crystal; space group; system; functional; remark; highest phonon wavenumber at q = 0 (without LO–TO splitting) [cm-1]; observed
Cu2K2S4Th; C2/m, monoclinic; P = 6 GPa; HSE06 hybrid DFT; without LO-TO splitting; 337; -
MnCdZnO3; P-3m1; -; r2SCAN meta-GGA; "not the ground state; without LO-TO splitting"; 502; -
Cd3MgS3Te; P3m1, trigonal; -; DFT (PBEsol); without LO-TO splitting; 343; -
AgGe2LaRu2; P4mm, tetragonal; -; DFT (PBEsol); without LO-TO splitting; 282; -
Cu4P; I4/m, tetragonal; -; MACE-MPA-0 (machine-learned potential); without LO-TO splitting; 210; -
OZr; Fm-3m, cubic; in the unit cell of ZrC; PET-OMat-S (machine-learned potential); without LO-TO splitting; 341; -
Co2GaGeSr2; P4mm, tetragonal; in the unit cell of Sr2Ir2GaGe; SevenNet-l3i5 (machine-learned potential); "doubtful: it relaxed to a cell whose proportions differ from the given one's by over 8%; without LO-TO splitting"; 243; -
AsAuTe4; C2/m, monoclinic; under uniaxial strain of +0.75% in the [100] direction; r2SCAN meta-GGA; without LO-TO splitting; 150; -
Pb4S2SeTe; Pmmm, orthorhombic; -; optB88-vdW; without LO-TO splitting; 187; -
CuNiRuTa; Pmmm, orthorhombic; -; HSE12; without LO-TO splitting; 265; -
RhSn2; Fm-3m, cubic; ε_biax = +2% in the (001) plane; r2SCAN meta-GGA; without LO-TO splitting; 153; -
Ge4LaSr; I-4m2, tetragonal; -; PET-MAD-S 1.6 (machine-learned potential); without LO-TO splitting; 247; -
Mg2S4TeZn3; R3m, rhombohedral; ε_biax = -1.5% in the (0001) plane; DFT (PBEsol); "doubtful: differences from other cells or methods may come from unequal k-meshes, smearings or other settings; without LO-TO splitting"; 387; -
Fr4Na4Te3Se; I4mm; +3% uniaxial strain along [110]; DFT (PBEsol); without LO-TO splitting; 181; -
CuAl2-type NiTa2; I4/mcm, tetragonal; ε_biax = +2% in the (100) plane; EAM (force field); without LO-TO splitting; 284; -
GaPPt2Zr2; I-42d, tetragonal; -; r2SCAN meta-GGA; without LO-TO splitting; 273; -
Fe2InNb; Fm-3m, cubic; -; r2SCAN meta-GGA; without LO-TO splitting; 264; -
HgO2; Pa-3, cubic; P = 10 GPa; r2SCAN meta-GGA; without LO-TO splitting; 859; -
CO2; R-3m; at 6 GPa; DFT-LDA; without LO-TO splitting; 2354; CO2 (alpha-CO2 (cubic), Pa-3): highest zone-centre phonon 2344 cm⁻¹ (film, 65 K, infrared transmission spectroscopy)
TiTe2; P63mc; +1.5% biaxial strain in the (0001) plane; r²SCAN+D3(BJ); without LO-TO splitting; 274; -
ordered Cd0.5Hg0.5Te; Pmm2, orthorhombic; -; Stillinger-Weber (force field); without LO-TO splitting; 199; -
CaMgO2; Pmmn, orthorhombic; under biaxial strain of +2.4% in the (001) plane, other dimensions fixed; r2SCAN meta-GGA; without LO-TO splitting; 525; -
ZnO; P63mc; -1% biaxial strain in the (11-20) plane; HSE06 hybrid DFT; without LO-TO splitting; 584; -
Au2MgMnN2Pt4; I4/mmm, tetragonal; in the unit cell of MgMnNi4Au2N2; PET-OMat-S (machine-learned potential); without LO-TO splitting; 910; -